Computed values

Boltzmann equation in r2SCAN run on spinel MgRh₂O₄ finished: wave-like tunneling fraction of the lattice thermal conductivity at 300 K from the Boltzmann transport equation with r2SCAN = 1.00 %, r2SCAN Boltzmann-transport lattice thermal conductivity anisotropy (highest/lowest direction) at 300 K = 1.00, κ_lat along the lowest-conductivity axis (T = 300 K, BTE, r²SCAN) = 55.88 W m⁻¹ K⁻¹, mean relative spectral width of the phonon modes at 300 K from Boltzmann transport theory at the r²SCAN level = 0.50 %, average lattice thermal conductivity at 300 K (r2SCAN) = 55.9 W m⁻¹ K⁻¹
Boltzmann equation in r2SCAN run on CsCd₄As₃ (#123) finished: wave-like tunneling fraction of the lattice thermal conductivity at 300 K from the Boltzmann transport equation with r2SCAN = 11.72 %, r2SCAN Boltzmann-transport lattice thermal conductivity anisotropy (highest/lowest direction) at 300 K = 2.93, κ_lat along the lowest-conductivity axis (T = 300 K, BTE, r²SCAN) = 0.41 W m⁻¹ K⁻¹, mean relative spectral width of the phonon modes at 300 K from Boltzmann transport theory at the r²SCAN level = 5.96 %, average lattice thermal conductivity at 300 K (r2SCAN) = 0.942 W m⁻¹ K⁻¹
Boltzmann equation in r2SCAN run on Sn₅W₈O₂₂ (#176) finished: wave-like tunneling fraction of the lattice thermal conductivity at 300 K from the Boltzmann transport equation with r2SCAN = 8.91 %, mean relative spectral width of the phonon modes at 300 K from Boltzmann transport theory at the r²SCAN level = 1.65 %
Boltzmann equation in r2SCAN+rVV10 run on BaCdAsF (#129) finished: wave-like tunneling fraction of the lattice thermal conductivity at 300 K from the Boltzmann transport equation with r2SCAN = 2.78 %, r2SCAN Boltzmann-transport lattice thermal conductivity anisotropy (highest/lowest direction) at 300 K = 1.60, κ_lat along the lowest-conductivity axis (T = 300 K, BTE, r²SCAN) = 2.56 W m⁻¹ K⁻¹, mean relative spectral width of the phonon modes at 300 K from Boltzmann transport theory at the r²SCAN level = 2.32 %, direction-averaged lattice thermal conductivity κ_L at 300 K from dispersion-corrected r2SCAN = 3.6 W m⁻¹ K⁻¹
Boltzmann equation in r2SCAN+rVV10 run on K₃SbSe₃ (#198) finished: wave-like tunneling fraction of the lattice thermal conductivity at 300 K from the Boltzmann transport equation with r2SCAN = 30.39 %, r2SCAN Boltzmann-transport lattice thermal conductivity anisotropy (highest/lowest direction) at 300 K = 1.00, κ_lat along the lowest-conductivity axis (T = 300 K, BTE, r²SCAN) = 0.42 W m⁻¹ K⁻¹, mean relative spectral width of the phonon modes at 300 K from Boltzmann transport theory at the r²SCAN level = 4.48 %, r2SCAN BTE lattice thermal conductivity at 300 K, averaged over x, y and z = 0.42 W m⁻¹ K⁻¹
Boltzmann equation in r2SCAN run on AgCuZnSiTe4 (I-4) finished: wave-like tunneling fraction of the lattice thermal conductivity at 300 K from the Boltzmann transport equation with r2SCAN = 2.78 %, r2SCAN Boltzmann-transport lattice thermal conductivity anisotropy (highest/lowest direction) at 300 K = 1.22, κ_lat along the lowest-conductivity axis (T = 300 K, BTE, r²SCAN) = 2.46 W m⁻¹ K⁻¹, mean phonon Γ/ω (r2SCAN, 300 K) = 1.9 %, r2SCAN BTE lattice thermal conductivity at 300 K, averaged over x, y and z = 2.83 W m⁻¹ K⁻¹
Boltzmann equation in r2SCAN+rVV10 run on Cs2CaSe2 (Ibam) finished: wave-like tunneling fraction of the lattice thermal conductivity at 300 K from the Boltzmann transport equation with r2SCAN = 17.50 %, r2SCAN Boltzmann-transport lattice thermal conductivity anisotropy (highest/lowest direction) at 300 K = 2.31, κ_lat along the lowest-conductivity axis (T = 300 K, BTE, r²SCAN) = 0.36 W m⁻¹ K⁻¹, mean relative spectral width of the phonon modes at 300 K from Boltzmann transport theory at the r²SCAN level = 5.66 %, direction-averaged lattice thermal conductivity κ_L at 300 K from dispersion-corrected r2SCAN = 0.575 W m⁻¹ K⁻¹
Boltzmann equation in r2SCAN+D4 run on AlTe (R3m) finished: wave-like tunneling fraction of the lattice thermal conductivity at 300 K from the Boltzmann transport equation with r2SCAN = 0.08 %, direction-averaged lattice thermal conductivity κ_L at 300 K from dispersion-corrected r2SCAN = 17.1 W m⁻¹ K⁻¹, mean relative spectral width of the phonon modes at 300 K from Boltzmann transport theory at the r²SCAN level = 0.47 %, κ_lat along the lowest-conductivity axis (T = 300 K, BTE, r²SCAN) = 1.29 W m⁻¹ K⁻¹, r2SCAN Boltzmann-transport lattice thermal conductivity anisotropy (highest/lowest direction) at 300 K = 19.39
Boltzmann equation in r2SCAN run on Sr₃Ga₂N₄ (#52) finished: wave-like tunneling fraction of the lattice thermal conductivity at 300 K from the Boltzmann transport equation with r2SCAN = 17.27 %, r2SCAN Boltzmann-transport lattice thermal conductivity anisotropy (highest/lowest direction) at 300 K = 1.42, κ_lat along the lowest-conductivity axis (T = 300 K, r²SCAN) = 2.21 W m⁻¹ K⁻¹, mean relative spectral width of the phonon modes at 300 K from Boltzmann transport theory at the r²SCAN level = 2.38 %, r2SCAN BTE lattice thermal conductivity at 300 K, averaged over x, y and z = 2.68 W m⁻¹ K⁻¹
Boltzmann equation in r2SCAN+rVV10 run on chalcopyrite magnesium silicon arsenide finished: wave-like tunneling fraction of the lattice thermal conductivity at 300 K from the Boltzmann transport equation with r2SCAN = 0.65 %, r2SCAN+rVV10 anisotropy ratio (max/min) of the lattice thermal conductivity at 300 K = 1.01, minimum over directions of the lattice thermal conductivity (LTC) at 300 K using r²SCAN with a dispersion correction = 19.69 W m⁻¹ K⁻¹, mean fractional phonon linewidth ⟨Γ/ω⟩ at T = 300 K from vdW-corrected r²SCAN = 0.5 %, r2SCAN BTE lattice thermal conductivity at 300 K, averaged over x, y and z = 19.75 W m⁻¹ K⁻¹
Boltzmann equation in r2SCAN run on Ca2Hf7O16 (R-3) finished: wave-like tunneling fraction of the lattice thermal conductivity at 300 K from the Boltzmann transport equation with r2SCAN = 13.35 %, r2SCAN Boltzmann-transport lattice thermal conductivity anisotropy (highest/lowest direction) at 300 K = 1.01, κ_lat along the lowest-conductivity axis (T = 300 K, BTE, r²SCAN) = 4.72 W m⁻¹ K⁻¹, mean relative spectral width of the phonon modes at 300 K from Boltzmann transport theory at the r²SCAN level = 2.68 %, r2SCAN BTE lattice thermal conductivity at 300 K, averaged over x, y and z = 4.73 W m⁻¹ K⁻¹, mean phonon thermal conductivity κ_ph at 300 K and 20 nm grain size calculated with the r2SCAN functional = 2.12 W m⁻¹ K⁻¹
Boltzmann equation in r2SCAN run on Sr3P14 (P21/c) finished: wave-like tunneling fraction of the lattice thermal conductivity at 300 K from the Boltzmann transport equation with r2SCAN = 29.76 %, r2SCAN Boltzmann-transport lattice thermal conductivity anisotropy (highest/lowest direction) at 300 K = 1.66, κ_lat along the lowest-conductivity axis (T = 300 K, BTE, r²SCAN) = 0.43 W m⁻¹ K⁻¹, mean relative spectral width of the phonon modes at 300 K from Boltzmann transport theory at the r²SCAN level = 3.10 %, r2SCAN BTE lattice thermal conductivity at 300 K, averaged over x, y and z = 0.56 W m⁻¹ K⁻¹
Boltzmann equation in r2SCAN run on NdTbS3 (Pnma) finished: wave-like tunneling fraction of the lattice thermal conductivity at 300 K from the Boltzmann transport equation with r2SCAN = 7.55 %, r2SCAN Boltzmann-transport lattice thermal conductivity anisotropy (highest/lowest direction) at 300 K = 2.25, κ_lat along the lowest-conductivity axis (T = 300 K, BTE, r²SCAN) = 1.82 W m⁻¹ K⁻¹, mean relative spectral width of the phonon modes at 300 K from Boltzmann transport theory at the r²SCAN level = 2.05 %, average lattice thermal conductivity at 300 K (r2SCAN) = 2.79 W m⁻¹ K⁻¹
Boltzmann equation in r2SCAN+rVV10 run on Cd₂ZnSe₃ (#44) finished: wave-like tunneling fraction of the lattice thermal conductivity at 300 K from the Boltzmann transport equation with r2SCAN = 1.94 %, r2SCAN Boltzmann-transport lattice thermal conductivity anisotropy (highest/lowest direction) at 300 K = 1.17, κ_lat along the lowest-conductivity axis (T = 300 K, BTE, r²SCAN) = 4.71 W m⁻¹ K⁻¹, mean relative spectral width of the phonon modes at 300 K from Boltzmann transport theory at the r²SCAN level = 2.32 %, r2SCAN BTE lattice thermal conductivity at 300 K, averaged over x, y and z = 5.08 W m⁻¹ K⁻¹; vs observed: Cd2ZnSe3 (alloy, P63mc): thermal conductivity 2.449 W/(m K) (295 K, photopyroelectric diffusivity and effusivity)
Boltzmann equation in r2SCAN run on W₅N₆ (#193) finished: wave-like tunneling fraction of the lattice thermal conductivity at 300 K from the Boltzmann transport equation with r2SCAN = 1.35 %, mean relative spectral width of the phonon modes at 300 K from Boltzmann transport theory at the r²SCAN level = 0.24 %
Boltzmann equation in r2SCAN run on BaGeO₃ (barium germanate) (#2) finished: wave-like tunneling fraction of the lattice thermal conductivity at 300 K from the Boltzmann transport equation with r2SCAN = 20.61 %, maximum-to-minimum directional phonon thermal conductivity ratio at 300 K from the r²SCAN functional = 1.63, κ_lat along the lowest-conductivity axis (T = 300 K, r²SCAN) = 1.05 W m⁻¹ K⁻¹, mean phonon Γ/ω (r2SCAN, 300 K) = 2.9 %, r2SCAN BTE lattice thermal conductivity at 300 K, averaged over x, y and z = 1.38 W m⁻¹ K⁻¹
Boltzmann equation in r2SCAN run on Zn₄BeS₅ (#119) finished: wave-like tunneling fraction of the lattice thermal conductivity at 300 K from the Boltzmann transport equation with r2SCAN = 0.80 %, r2SCAN Boltzmann-transport lattice thermal conductivity anisotropy (highest/lowest direction) at 300 K = 1.35, κ_lat along the lowest-conductivity axis (T = 300 K, BTE, r²SCAN) = 15.85 W m⁻¹ K⁻¹, mean relative spectral width of the phonon modes at 300 K from Boltzmann transport theory at the r²SCAN level = 1.20 %, average lattice thermal conductivity at 300 K (r2SCAN) = 19.53 W m⁻¹ K⁻¹
Boltzmann equation in r2SCAN+rVV10 run on Cd2TeSe (R3m) finished: wave-like tunneling fraction of the lattice thermal conductivity at 300 K from the Boltzmann transport equation with r2SCAN = 2.00 %, r2SCAN Boltzmann-transport lattice thermal conductivity anisotropy (highest/lowest direction) at 300 K = 1.02, κ_lat along the lowest-conductivity axis (T = 300 K, BTE, r²SCAN) = 3.49 W m⁻¹ K⁻¹, mean relative spectral width of the phonon modes at 300 K from Boltzmann transport theory at the r²SCAN level = 3.20 %, direction-averaged lattice thermal conductivity κ_L at 300 K from dispersion-corrected r2SCAN = 3.5 W m⁻¹ K⁻¹
Boltzmann equation in r2SCAN run on epsilon-vanadyl phosphate (#9) finished: wave-like tunneling fraction of the lattice thermal conductivity at 300 K from the Boltzmann transport equation with r2SCAN = 6.96 %, r2SCAN Boltzmann-transport lattice thermal conductivity anisotropy (highest/lowest direction) at 300 K = 2.57, κ_lat along the lowest-conductivity axis (T = 300 K, BTE, r²SCAN) = 3.51 W m⁻¹ K⁻¹, mean phonon Γ/ω (r2SCAN, 300 K) = 1.6 %, average lattice thermal conductivity at 300 K (r2SCAN) = 5.36 W m⁻¹ K⁻¹
Boltzmann equation in r2SCAN run on HgBeSe₂ (#122) finished: wave-like tunneling fraction of the lattice thermal conductivity at 300 K from the Boltzmann transport equation with r2SCAN = 8.00 %, r2SCAN Boltzmann-transport lattice thermal conductivity anisotropy (highest/lowest direction) at 300 K = 1.13, κ_lat along the lowest-conductivity axis (T = 300 K, BTE, r²SCAN) = 1.42 W m⁻¹ K⁻¹, mean relative spectral width of the phonon modes at 300 K from Boltzmann transport theory at the r²SCAN level = 3.20 %, average lattice thermal conductivity at 300 K (r2SCAN) = 1.54 W m⁻¹ K⁻¹
Boltzmann equation in r2SCAN run on AgZn₂GaSe₄ (#121) finished: wave-like tunneling fraction of the lattice thermal conductivity at 300 K from the Boltzmann transport equation with r2SCAN = 3.87 %, r2SCAN Boltzmann-transport lattice thermal conductivity anisotropy (highest/lowest direction) at 300 K = 1.06, κ_lat along the lowest-conductivity axis (T = 300 K, BTE, r²SCAN) = 3.01 W m⁻¹ K⁻¹, mean relative spectral width of the phonon modes at 300 K from Boltzmann transport theory at the r²SCAN level = 2.14 %, r2SCAN BTE lattice thermal conductivity at 300 K, averaged over x, y and z = 3.14 W m⁻¹ K⁻¹
Boltzmann equation in r2SCAN run on neodymium aluminate perovskite (#167) finished: wave-like tunneling fraction of the lattice thermal conductivity at 300 K from the Boltzmann transport equation with r2SCAN = 7.65 %, r2SCAN Boltzmann-transport lattice thermal conductivity anisotropy (highest/lowest direction) at 300 K = 1.53, κ_lat along the lowest-conductivity axis (T = 300 K, BTE, r²SCAN) = 6.64 W m⁻¹ K⁻¹, mean phonon Γ/ω (r2SCAN, 300 K) = 2.3 %, average lattice thermal conductivity at 300 K (r2SCAN) = 7.81 W m⁻¹ K⁻¹; vs observed: thermal conductivity 7.5 W/(m K) (295 K)
Boltzmann equation in r2SCAN run on Tb₂SeS₂ (#71) finished: wave-like tunneling fraction of the lattice thermal conductivity at 300 K from the Boltzmann transport equation with r2SCAN = 1.37 %, r2SCAN Boltzmann-transport lattice thermal conductivity anisotropy (highest/lowest direction) at 300 K = 1.85, κ_lat along the lowest-conductivity axis (T = 300 K, BTE, r²SCAN) = 4.05 W m⁻¹ K⁻¹, mean relative spectral width of the phonon modes at 300 K from Boltzmann transport theory at the r²SCAN level = 1.87 %, average lattice thermal conductivity at 300 K (r2SCAN) = 6.18 W m⁻¹ K⁻¹
Boltzmann equation in r2SCAN run on LiAsO3 (C2/c) finished: wave-like tunneling fraction of the lattice thermal conductivity at 300 K from the Boltzmann transport equation with r2SCAN = 28.67 %, r2SCAN Boltzmann-transport lattice thermal conductivity anisotropy (highest/lowest direction) at 300 K = 2.05, κ_lat along the lowest-conductivity axis (T = 300 K, r²SCAN) = 1.46 W m⁻¹ K⁻¹, mean relative spectral width of the phonon modes at 300 K from Boltzmann transport theory at the r²SCAN level = 7.13 %, r2SCAN BTE lattice thermal conductivity at 300 K, averaged over x, y and z = 1.98 W m⁻¹ K⁻¹
Boltzmann equation in r2SCAN+rVV10 run on BaCaMgSb2 (Cmc21) finished: wave-like tunneling fraction of the lattice thermal conductivity at 300 K from the Boltzmann transport equation with r2SCAN = 4.01 %, r2SCAN Boltzmann-transport lattice thermal conductivity anisotropy (highest/lowest direction) at 300 K = 1.68, κ_lat along the lowest-conductivity axis (T = 300 K, BTE, r²SCAN) = 1.67 W m⁻¹ K⁻¹, mean relative spectral width of the phonon modes at 300 K from Boltzmann transport theory at the r²SCAN level = 1.39 %, direction-averaged lattice thermal conductivity κ_L at 300 K from dispersion-corrected r2SCAN = 2.16 W m⁻¹ K⁻¹
Boltzmann equation in r2SCAN run on SnS₂ (tin disulfide) (#227) finished: wave-like tunneling fraction of the lattice thermal conductivity at 300 K from the Boltzmann transport equation with r2SCAN = 5.00 %, r2SCAN Boltzmann-transport lattice thermal conductivity anisotropy (highest/lowest direction) at 300 K = 1.00, κ_lat along the lowest-conductivity axis (T = 300 K, BTE, r²SCAN) = 6.50 W m⁻¹ K⁻¹, mean phonon Γ/ω (r2SCAN, 300 K) = 1.9 %, average lattice thermal conductivity at 300 K (r2SCAN) = 6.5 W m⁻¹ K⁻¹; vs observed: SnS2 (P-3m1): thermal conductivity 3.45 W/(m K) (nanostructure, 16 nm, in the basal plane, 295 K, microfabricated thermoelectric measurement platform)
Boltzmann equation in r2SCAN run on lanthanum zirconate pyrochlore finished: wave-like tunneling fraction of the lattice thermal conductivity at 300 K from the Boltzmann transport equation with r2SCAN = 22.91 %, r2SCAN Boltzmann-transport lattice thermal conductivity anisotropy (highest/lowest direction) at 300 K = 1.00, κ_lat along the lowest-conductivity axis (T = 300 K, r²SCAN) = 2.44 W m⁻¹ K⁻¹, mean relative spectral width of the phonon modes at 300 K from Boltzmann transport theory at the r²SCAN level = 4.51 %, r2SCAN BTE lattice thermal conductivity at 300 K, averaged over x, y and z = 2.44 W m⁻¹ K⁻¹; vs observed: thermal conductivity 1.55 W/(m K) (pyrochlore, approximate, at elevated temperature up to about 800 C)
Boltzmann equation in r2SCAN run on TbBiO3 (R3c) finished: wave-like tunneling fraction of the lattice thermal conductivity at 300 K from the Boltzmann transport equation with r2SCAN = 10.60 %, maximum-to-minimum directional phonon thermal conductivity ratio at 300 K from the r²SCAN functional = 1.09, κ_lat along the lowest-conductivity axis (T = 300 K, r²SCAN) = 3.20 W m⁻¹ K⁻¹, mean phonon Γ/ω (r2SCAN, 300 K) = 4.0 %, r2SCAN BTE lattice thermal conductivity at 300 K, averaged over x, y and z = 3.40 W m⁻¹ K⁻¹
Boltzmann equation in r2SCAN run on Ga₂GeO₅ (#58) finished: wave-like tunneling fraction of the lattice thermal conductivity at 300 K from the Boltzmann transport equation with r2SCAN = 18.95 %, r2SCAN Boltzmann-transport lattice thermal conductivity anisotropy (highest/lowest direction) at 300 K = 1.38, κ_lat along the lowest-conductivity axis (T = 300 K, r²SCAN) = 2.52 W m⁻¹ K⁻¹, mean relative spectral width of the phonon modes at 300 K from Boltzmann transport theory at the r²SCAN level = 3.30 %, r2SCAN BTE lattice thermal conductivity at 300 K, averaged over x, y and z = 3.11 W m⁻¹ K⁻¹
Boltzmann equation in r2SCAN run on LaMoN₃ (#15) finished: wave-like tunneling fraction of the lattice thermal conductivity at 300 K from the Boltzmann transport equation with r2SCAN = 8.82 %, maximum-to-minimum directional phonon thermal conductivity ratio at 300 K from the r²SCAN functional = 1.77, κ_lat along the lowest-conductivity axis (T = 300 K, r²SCAN) = 2.76 W m⁻¹ K⁻¹, mean phonon Γ/ω (r2SCAN, 300 K) = 2.1 %, r2SCAN BTE lattice thermal conductivity at 300 K, averaged over x, y and z = 3.58 W m⁻¹ K⁻¹
Boltzmann equation in r2SCAN run on Cu2InAlSe2S2 (C2) finished: wave-like tunneling fraction of the lattice thermal conductivity at 300 K from the Boltzmann transport equation with r2SCAN = 1.85 %, r2SCAN Boltzmann-transport lattice thermal conductivity anisotropy (highest/lowest direction) at 300 K = 1.19, κ_lat along the lowest-conductivity axis (T = 300 K, BTE, r²SCAN) = 4.62 W m⁻¹ K⁻¹, mean relative spectral width of the phonon modes at 300 K from Boltzmann transport theory at the r²SCAN level = 2.85 %, average lattice thermal conductivity at 300 K (r2SCAN) = 5.05 W m⁻¹ K⁻¹
Boltzmann equation in r2SCAN+rVV10 run on CsLaZnTe₃ (#63) finished: wave-like tunneling fraction of the lattice thermal conductivity at 300 K from the Boltzmann transport equation with r2SCAN = 10.53 %, r2SCAN Boltzmann-transport lattice thermal conductivity anisotropy (highest/lowest direction) at 300 K = 3.70, κ_lat along the lowest-conductivity axis (T = 300 K, BTE, r²SCAN) = 0.39 W m⁻¹ K⁻¹, mean relative spectral width of the phonon modes at 300 K from Boltzmann transport theory at the r²SCAN level = 3.10 %, direction-averaged lattice thermal conductivity κ_L at 300 K from dispersion-corrected r2SCAN = 0.882 W m⁻¹ K⁻¹